ScAlO₃ (space group R3c), biaxial ε∥ = +3%, (0001) plane by MACE-MPA-0 (machine-learned potential) -> volume 10.4 Å³/atom [observed: unstrained ScAlO3 (Pnma): volume 9.30 Å³/atom (293 K, diffraction)]
rutile CrO₂, Pnnm starting model by MACE-MPA-0 (machine-learned potential) -> volume 10.1 Å³/atom [observed: volume 9.50 Å³/atom (diffraction)]
simple cubic Sb by LDA -> volume 28.4 Å³/atom [observed: volume 31.55 Å³/atom (diffraction)]
HfZr₃Ti₂N₆ (space group Cm), biaxial ε∥ = -0.5%, (001) plane by PET-OMat-S (machine-learned potential) -> volume 11.2 Å³/atom
Pb₂ScTaO₆ (space group P4/mmm), P = 8 GPa by LAK -> volume 13.2 Å³/atom
MgZn₂O₃ (space group Imm2), biaxial ε∥ = +1%, (001) plane by PBE -> volume 12.4 Å³/atom
MgZnS₂ (space group P4/mmm) by r2SCAN -> volume 16.9 Å³/atom
Ru6CoNiSi4 (space group Pm) by PBE -> volume 12.7 Å³/atom
SiZr₂TiO₈ (space group C2/m) by PBEsol -> volume 10.9 Å³/atom
Al4TeSeP2 (space group Fmm2) by LDA -> volume 20.7 Å³/atom
V₂Ta₃C₅ (space group C2/m) by r2SCAN -> volume 10.4 Å³/atom
Nb₃Mo₃Co₇ (space group R3m), uniaxially strained by +1% along [0001] by LDA -> volume 12.5 Å³/atom
LiMg2Tl (space group Fm-3m) by PET-OMAD-S (machine-learned potential) -> volume 20.5 Å³/atom [observed: volume 19.97 Å³/atom (diffraction)]
InGaC₃N₆ (space group R3c) by MACE-MPA-0 (machine-learned potential) -> volume 13.1 Å³/atom
Fe₃C (space group Pnma) by MACE-MPA-0 (machine-learned potential) -> volume 9.5 Å³/atom [observed: volume 9.69 Å³/atom (240 K, diffraction)]
Mg₃Zn₅O₈ (space group Pm), uniaxially strained by -2% along [001] by rigid-ion Morse (force field) -> volume 11.7 Å³/atom
LuRhCo (space group Imma), biaxial ε∥ = +1.5%, (001) plane by PBEsol -> volume 15.5 Å³/atom
AgInPBr (space group I212121), at 2 GPa by LDA -> volume 25.6 Å³/atom
CoPt2NiSi2 (space group R3m) by PBEsol -> volume 13.5 Å³/atom
LaScAl₂O₆ (space group P3̄m1) by PET-OMat-S (machine-learned potential) -> volume 12.1 Å³/atom
Co₄Rh₃Al₇ (space group P3m1) by SevenNet-l3i5 (machine-learned potential) -> volume 13.9 Å³/atom
2H-NbSe2 (space group P63/mmc) by rVV10 -> volume 23.0 Å³/atom [observed: volume 21.44 Å³/atom (diffraction)]
Ti3Nb3Al2C4 (space group P3m1) by PET-OMAD-S (machine-learned potential) -> volume 12.8 Å³/atom
TiMoGe₂ (space group P6̄m2) by LDA -> volume 15.2 Å³/atom
fcc Li, biaxial ε∥ = +1%, (111) plane by MEAM (force field) -> volume 21.6 Å³/atom [observed: unstrained Li (Fm-3m): volume 21.35 Å³/atom (diffraction)]
Ba2Hf2Se3Te3 (space group P-6m2), at 3 GPa by PBE -> volume 29.9 Å³/atom
hcp Re (space group P6₃/mmc) by SevenNet-l3i5 (machine-learned potential) -> volume 15.1 Å³/atom [observed: volume 14.71 Å³/atom (diffraction)]
alpha-quartz SiO₂ (space group P3₂21) by PBE -> volume 13.4 Å³/atom [observed: volume 12.56 Å³/atom (diffraction)]
PtS₂ (space group P3̄m1), biaxial ε∥ = -1.6%, (0001) plane by PET-MAD-S 1.6+D3(BJ) (machine-learned potential) (remark: doubtful: it relaxed to a cell whose proportions differ from the given one's by over 8%) -> volume 18.4 Å³/atom [observed: unstrained PtS2 (P-3m1): volume 18.26 Å³/atom (diffraction)]
Ti2MoNbRu4 (space group Pmmm), -3.6% biaxial strain in the (100) plane by PBE -> volume 14.5 Å³/atom
Ca3Cd3Sb4 (space group P-42m), at 6 GPa by PBEsol -> volume 29.4 Å³/atom
Nb₃N₅ (space group Cmcm), uniaxially strained by +1.2% along [100] by PBE -> volume 13.0 Å³/atom